Calculated properties

When TiNiSi₃ [Cmmm] is calculated with DFT-PBEsol (remark: without LO-TO splitting), the highest optical phonon frequency at Γ is 544 1/cm. When HfNbMo₂S₈ [P-6m2] is calculated with DFT (LDA), the average DOS within approximately ±0.4 eV of the Fermi level is 0.292 states/eV per atom. When Ti2Co4AgIr [P4/mmm] is calculated with DFT (LDA), the average DOS within approximately ±0.2 eV of the Fermi level is 1.025 states/eV per atom. In experiments on GeSe (Pnma) at ambient pressure, the bulk modulus is 37.9 GPa. We ran DFT (LDA) on GeSe [P6₃/mmc] (at 2 GPa) and found that its bulk modulus B0 is 72 GPa.